tetragonal TaCuAg intermetallic (P4/nmm) | r2SCAN-L | calculated E_gap 0.00 eV
tetragonal Ga₃AlN₄ (gallium aluminum nitride) (I4̄2m), +2.4% equibiaxial strain in (001) | TASK | calculated E_gap 3.29 eV; vs experiment: Al0.25Ga0.75N (alloy, amorphous): optical gap 4.1 eV (film, from transmission cutoff near 300 nm, UV-visible transmission)
SrNi2In2 (I4/mmm) | r2SCAN+rVV10 | calculated E_gap 0.00 eV
tetragonal AuAlSe₂ (gold aluminum selenide) (P4₂/m), same cell size and shape as AgAlSe₂ | DD-PBE0+SOC | calculated E_gap 4.06 eV
tetragonal Ti₃WPt₂ intermetallic (P4/mmm) | HISS | calculated E_gap 0.00 eV
tetragonal CaMgZn₂Al intermetallic (I4̄m2), +1.5% biaxial strain parallel to (001), zero out-of-plane strain | r²SCAN | calculated E_gap 0.00 eV
tetragonal InCuSr₂O₃Se (P4/nmm) | r2SCAN+D3(BJ) | calculated E_gap 0.88 eV; vs experiment: band gap 1.88 eV (powder, diffuse reflectance)
monoclinic TiNb₂N₃ (titanium niobium nitride) (Cm) | AM05 | calculated E_gap 0.00 eV
ScGaAl2O6 (R3m) | N12 | calculated E_gap 3.44 eV
rhombohedral Bi (R-3m), -1.6% biaxial strain in the (11-20) plane | HSE06 | calculated E_gap 0.00 eV; vs experiment: unstrained Bi (R-3m): smallest direct gap 0.01 eV (0 K, L-point gap of a semimetal, indirect band overlap)
Mg4ZnSe5 (R3m), on the lattice of Mg4ZnS5 | PBEsol | calculated E_gap 2.41 eV
orthorhombic Sc₄S₃O₄ (Amm2) | B1WC | calculated E_gap 2.69 eV
orthorhombic Zn₃TeS₂ (I2₁2₁2₁) | HSE06 | calculated E_gap 1.94 eV
VRhPtZn (I-4m2) | PBEsol (remark: doubtful: it relaxed to a cell whose proportions differ from the given one's by over 8%) | calculated E_gap 0.00 eV
trigonal yttrium orthoaluminate (YAlO₃) (P3m1) | PBEsol | calculated E_gap 2.84 eV
Mo3WO12 (P1), -3% biaxial strain in the (001) plane | HSE06 | calculated E_gap 2.92 eV
monoclinic niobium diphosphide (NbP₂) (C2/m), -1% equibiaxial strain in (001) | HSEsol | calculated E_gap 0.00 eV
hexagonal CaAg₃B (calcium silver boride) (P6̄m2) | HSE06 | calculated E_gap 0.00 eV
monoclinic In₂CdGeSbAs₃ (Cm) | HSE06 | calculated E_gap 0.31 eV
CdAl4As4Se (R3m), on the lattice of CdAl4As4S | HSE06 | calculated E_gap 2.23 eV
ferroelectric orthorhombic zirconium dioxide, -0.5% equibiaxial strain in (010) | HSE06 | calculated E_gap 5.51 eV; vs experiment: unstrained ZrO2 (phase not stated): band gap 5.6 eV (nominal reported gap)
trigonal Mg₂CdZn₃Se₆ (magnesium cadmium zinc selenide) (P3m1) | HSE06 | calculated E_gap 2.31 eV
monoclinic Zn₄Cd₂SOTe₄ (C2) | M05-2X | calculated E_gap 3.31 eV
monoclinic Ga₂In₂AsP₂Sb (P2), at a pressure of 0.5 GPa | HSEsol | calculated E_gap 0.54 eV